Calculated properties

Compound & Symmetry & System & Functional & Remark & Result & observed \\
\hline
Hf3Fe2Ni & P4/mmm, tetragonal & +2% axial strain in the [100] direction & GGA-PBEsol & - & volume per atom 15 A^3/atom & - \\
TaIr5 & Cmmm, orthorhombic & +1.5% (001) biaxial strain & r²SCAN & - & unit cell dimension a 3.941 Å; b-axis lattice constant 11.82 Å; unit-cell parameter c 3.843 Å; density ρ 21.18 g/cm3; mean nearest-neighbor separation 2.729 Å; distance from tantalum to the closest atom in its first coordination shell 2.745 Å & - \\
CdZnIn4O8 & R3m & - & GGA-PBEsol & - & CBM effective mass 0.15 m_0 & - \\
PbCd4Te2Se3 & Cm & - & HSEsol+SOC & - & volume per atom 31 A^3/atom & - \\
FeSi-type ruthenium monosilicide & - & -1% (111) biaxial strain & r²SCAN & - & calculated VBM–CBM gap 0.3 eV & unstrained RuSi (P213): band gap 0.31 eV (activated resistivity) \\
ordered Sr0.5Ca0.5NiC & Fmmm, orthorhombic & - & GGA-PBEsol & - & volume per atom 16 A^3/atom & - \\
rock-salt niobium carbide & - & applied [110]–[001] shear of +5.4% & r²SCAN & - & mean nearest-neighbor separation 2.241 Å; distance from carbon to the closest atom in its first coordination shell 2.241 Å; maximum first-shell bond length around carbon 2.242 Å & - \\
Cs2MgI2Cl2 & I4/mmm, tetragonal & -1.5% axial strain in the [100] direction & r2SCAN+D3(BJ)-ATM & - & calculated VBM–CBM gap 4.1 eV & - \\
lanthanum lutetium oxide & P6_3/mmc, hexagonal & - & r²SCAN & doubtful & orientationally averaged effective hole mass (harmonic average) 2.658 m_0 & - \\
Li2TaBiO6 & R3, rhombohedral & - & DD-RSH-CAM & - & calculated Eg^dir 4.510 eV & - \\
HfTiZnIn & P4mm, tetragonal & - & HSE & - & bulk modulus K 107 GPa & - \\
Li2AgAsS4 & I-42m, tetragonal & +1.5% (100) biaxial strain & GGA-PBEsol & - & lowest zone-center optical phonon frequency (negative if imaginary) 50.27 cm-1; average high-frequency dielectric constant 6.473; long-wavelength refractive index n∞ averaged over polarisation directions 2.544 & - \\
Al4P2AsSb & Amm2 & - & LDA & - & CBM effective mass 0.28 m_0 & - \\
BaLuO6I & P312, trigonal & - & BLYP & - & Hill shear modulus 29.94 GPa; E_Hill 78.51 GPa; elastic tensor component C11 146.8 GPa; elastic tensor component C12 76.84 GPa; elastic tensor component C13 40.81 GPa & - \\
potassium germyl & R3m, rhombohedral & - & vdW-DF-cx & - & orientationally averaged effective hole mass (harmonic average) 0.435 m_0 & - \\
NaCl-type indium arsenide & - & -4.5% axial strain in the [110] direction & HISS & - & lowest zone-center optical phonon frequency (negative if imaginary) 93.65 cm-1 & - \\
MnZn3Se4 & P-43m, cubic & - & LDA & - & CBM effective mass 1.20 m_0 & - \\
TiRhAs & F-43m, cubic & - & AM05 & - & CBM effective mass 0.60 m_0 & - \\
CrTiSi3C5 & P3m1, trigonal & - & CHGNet 0.3.0 (machine-learned potential) & without LO-TO splitting & top zone-centre optical mode 787 cm-1 & - \\
ScNiMg & P-62m & - & GGA-PBEsol & - & ΔHf -0.2 eV atom⁻¹ & - \\
Ti2GaO & R3m, rhombohedral & - & HSE & - & DOS near EF (about ±0.2 eV) 0.520 states/eV per atom; ⟨vF⟩ 2.789 10⁵ m/s & - \\
HPbOI & C2/m & - & rVV10 & - & ΔHf -1.1 eV atom⁻¹ & - \\
Y2LuCd3 & P-3m1, trigonal & - & GGA-PBEsol & - & volume per atom 25 A^3/atom & - \\
BiGaO3 & Cm, monoclinic & - & r²SCAN & - & lowest zone-center optical phonon frequency (negative if imaginary) 89.31 cm-1; average high-frequency dielectric constant 5.074; long-wavelength refractive index n∞ averaged over polarisation directions 2.252 & - \\
ordered Cs0.25K0.75H & I4/mmm, tetragonal & +2.4% (001) biaxial strain & GGA-PBEsol & - & volume per atom 26 A^3/atom & - \\
CaAl2SeTe3 & P1, triclinic & - & HISS+SOC & doubtful: the cells may differ in a second way, such as a distortion that only some of them made, so their differences needn't come from the stated change & calculated VBM–CBM gap 3.5 eV & - \\
Re3SnS6Se2 & P3m1, trigonal & - & rVV10 & - & elastic tensor component C33 55.84 GPa; elastic tensor component C44 8.69 GPa; ν (Hill average) 0.377 & - \\
Ta6NiPt3 & Amm2, orthorhombic & - & PBEsol+DMFT & - & maximum PM-phase persistent d-shell moment 0.068 Bohr magnetons; largest instantaneous d-shell moment m_inst 1.033 Bohr magnetons; quasiparticle mass enhancement 1/Z 1.042 & - \\
Ge3Si6C & R3m, rhombohedral & - & BEEF-vdW & - & DOS near EF (about ±0.2 eV) 0.051 states/eV per atom & - \\
ordered Sn0.25Si0.25Ge0.5 & Pm, monoclinic & - & r²SCAN & - & DOS near EF (about ±0.4 eV) 0.042 states/eV per atom; highest Γ-point phonon frequency of the simulation cell 383.6 cm-1; E_mix (ref. SnGe3 and SnSi3, both R3m) 1.205 meV per atom & - \\
Sn2InN & R-3m & - & HSE12s & - & calculated VBM–CBM gap 0.0 eV & - \\
ScLaRu2Sn2 & P4mm, tetragonal & - & MACE-MPA-0 (machine-learned potential) & without LO-TO splitting & top zone-centre optical mode 192 cm-1 & - \\